[PBEsol] thallium gallium telluride [I4/mcm]: unit cell dimension a = 8.351 Å, unit-cell parameter c = 6.765 Å, ρ = 7.453 g/cm3, average nearest-neighbor distance = 2.836 Å, mean interatomic distance between tellurium and its 2 nearest neighbouring atoms = 2.654 Å [observed: a = 8.429 Å]
[PBE+D3(BJ)] Sb₄Se₃Te₃ [Pmn2₁]: E_f = -0.16 eV/atom